{"formula": "MnTe", "sg": "Cmc21", "xc": "PBEsol+U", "volume [Å³ per atom]": 32.1, "observed": "MnTe (P63/mmc): volume = 24.89 Å³/atom (diffraction)"}
{"formula": "CaAgSbO4", "sg": "I-4", "xc": "MACE-MPA-0 (machine-learned potential)", "remark": "doubtful: it relaxed to a cell whose proportions differ from the given one's by over 8%", "lowest optical phonon frequency at Γ (imaginary shown as negative) [cm-1]": 44.41}
{"formula": "LaScNi2Sn2", "sg": "P-3m1", "case": "P = 2 GPa", "xc": "DFT-HSE06", "DOS near EF (about ±0.2 eV) [states/eV per atom]": 0.308}
{"formula": "Ag3Ga", "sg": "Pm-3m", "xc": "OFR2", "enthalpy of formation [eV per atom]": 0.01}
{"formula": "Na2NiZnO4", "sg": "P2/m", "case": "-1.2% uniaxial strain along [100]", "xc": "DFT-HSE06", "volume [Å³ per atom]": 10.0}
{"formula": "LaAuO2", "sg": "R-3m", "case": "biaxially strained by +0.5% in the (0001) plane", "xc": "DFT-PBEsol", "volume [Å³ per atom]": 19.0}
{"formula": "KH2SI", "sg": "Pmma", "xc": "DFT-r2SCAN", "volume [Å³ per atom]": 30.6}
{"formula": "Al5P2As2N", "sg": "R3m", "xc": "PET-OMat-S (machine-learned potential)", "bulk modulus K [GPa]": 82}
{"formula": "RuPdSi", "sg": "P4/nmm", "xc": "PBEsol+DMFT", "largest local d moment surviving at long times in the paramagnet [μB]": 0.212, "highest instantaneous on-site magnetic moment of the d electrons [μB]": 1.467, "mass enhancement factor": 1.215}
{"formula": "M'-type YTaO4", "case": "biaxially strained by -0.5% in the (010) plane", "xc": "DFT-PBEsol", "volume [Å³ per atom]": 12.0, "observed": "unstrained YTaO4 (P2/c): volume = 12.25 Å³/atom (diffraction)"}
{"formula": "SrZn2SnGe", "sg": "I4mm", "xc": "HISS", "lowest optical phonon frequency at Γ (imaginary shown as negative) [cm-1]": -63.21}
{"formula": "MgZn4O5", "sg": "I-4", "xc": "DFT-r2SCAN", "lattice parameter along the a axis [Å]": 7.198, "cell parameter along the c axis [Å]": 4.553, "mass per unit volume [g/cc]": 5.150, "average nearest-neighbor distance [Å]": 1.967}
{"formula": "Cs2Sr2PBi", "sg": "P4mm", "xc": "mBEEF", "volume [Å³ per atom]": 45.2}
{"formula": "Sr2Ge3Al", "sg": "P-6m2", "xc": "DFT (LDA)", "enthalpy of formation [eV per atom]": -0.51}
{"formula": "BaMgGe", "sg": "Pnma", "xc": "SevenNet-0 (machine-learned potential)", "enthalpy of formation [eV per atom]": -0.54}
{"formula": "ZnO2", "sg": "Pa-3", "case": "biaxially strained by -0.5% in the (110) plane", "xc": "QSGW", "calculated VBM–CBM gap [eV]": 6.12, "observed": "ZnO2 (Pa-3): band gap = 4.5 eV (nanostructure, optical measurement)"}
{"formula": "TiMo3Si2C6", "sg": "P3m1", "case": "[0001] axis strained by +1.5%, remaining dimensions unchanged", "xc": "DFT (LDA)", "calculated VBM–CBM gap [eV]": 0.00}
{"formula": "β-Mg2Si", "case": "[001] axis strained uniaxially by -2.4%", "xc": "r2SCANh", "calculated minimum direct band gap [eV]": 2.856, "observed": "unstrained Mg2Si (antifluorite, Fm-3m): smallest direct gap = 2.27 eV (E0 transition at k = 0, tentative assignment, electroreflectance)"}
{"formula": "Rh2CuSi2", "sg": "P4/mbm", "xc": "SevenNet-0 (machine-learned potential)", "volume [Å³ per atom]": 13.5}
{"formula": "K2InBiCl6", "sg": "R3", "case": "applied [11-20]–[0001] shear of +1.12%", "xc": "DFT-r2SCAN", "average nearest-neighbor distance [Å]": 2.844, "minimum distance from In to its nearest neighbors [Å]": 3.058, "maximum first-shell bond length around indium [Å]": 3.198}
{"formula": "Na2O", "sg": "Fm-3m", "xc": "DFT-PBEsol", "arithmetic mean of the Voigt and Reuss shear moduli [GPa]": 32.21, "aggregate Young's modulus Y (VRH) [GPa]": 79.14, "c11 [GPa]": 107.3, "c12 [GPa]": 19.21, "c44 [GPa]": 26.06, "νH": 0.229}
{"formula": "Ba2CaB2Te2Se4", "sg": "P-1", "xc": "DFT-r2SCAN", "calculated minimum direct band gap [eV]": 2.366}
{"formula": "Sb4Se4BrCl3", "sg": "Cm", "xc": "rVV10", "volume [Å³ per atom]": 29.2}
{"formula": "6H-SiC", "sg": "P63mc", "case": "-0.5% biaxial strain in the (10-10) plane", "xc": "LC-ωPBE", "calculated minimum direct band gap [eV]": 9.168, "observed": "unstrained SiC (cubic, F-43m): smallest direct gap = 6.0 eV (300 K)"}